| formula | symmetry | system | functional | remark | result | expt. |
|---|---|---|---|---|---|---|
| BaIn2TeSe3 | C2 | -2% biaxial strain in the (100) plane | HISS+SOC | - | calculated min. direct gap 2.758 eV | - |
| Ni₂AgZn | Fm3̄m | under 16 GPa | CHGNet 0.3.0 (machine-learned potential) | without LO-TO splitting | maximum zone-center phonon frequency (no LO-TO splitting) 221 cm^-1 | - |
| CdHg₃S₂Te₂ | Amm2 | - | r²SCAN | - | V/N 30.5 Å³/atom | - |
| Pb₂HgZnTe₄ | Pmm2 | - | N12 | - | V/N 38.9 Å³/atom | - |
| Zr₅Ru₃ | P4/mmm | - | HSE | - | ΔEf -0.63 eV/atom | - |
| LaEuPd₆Au₄ | Immm | - | MACE-MPA-0 (machine-learned potential) | without LO-TO splitting | maximum zone-center phonon frequency (no LO-TO splitting) 213 cm^-1 | - |
| PtPd2 | I4/mmm | - | PET-OMAD-S (machine-learned potential) | - | bulk modulus B 225 GPa | - |
| Sr₄SnTe₅ | R3̄m | - | SOGGA | - | ΔEf -1.38 eV/atom | - |
| Nb₂MoPt | Fm3̄m | - | PET-OMAD-S (machine-learned potential) | - | lowest zone-center optical phonon frequency (negative if imaginary) 120.9 cm^-1 | - |
| D022 TaAl₃ | - | -1% biaxial strain parallel to (001) | BEEF-vdW | - | V/N 15.7 Å³/atom | unstrained TaAl3 (I4/mmm): volume = 15.75 Å³/atom (293 K, diffraction) |
| Cu₁₀SnGe | C2/m | under 1.5 GPa | HISS | - | calculated energy gap 0.00 eV | - |
| ScSbO4 | Cmmm | - | MACE-MPA-0 (machine-learned potential) | without LO-TO splitting | maximum zone-center phonon frequency (no LO-TO splitting) 714 cm^-1 | - |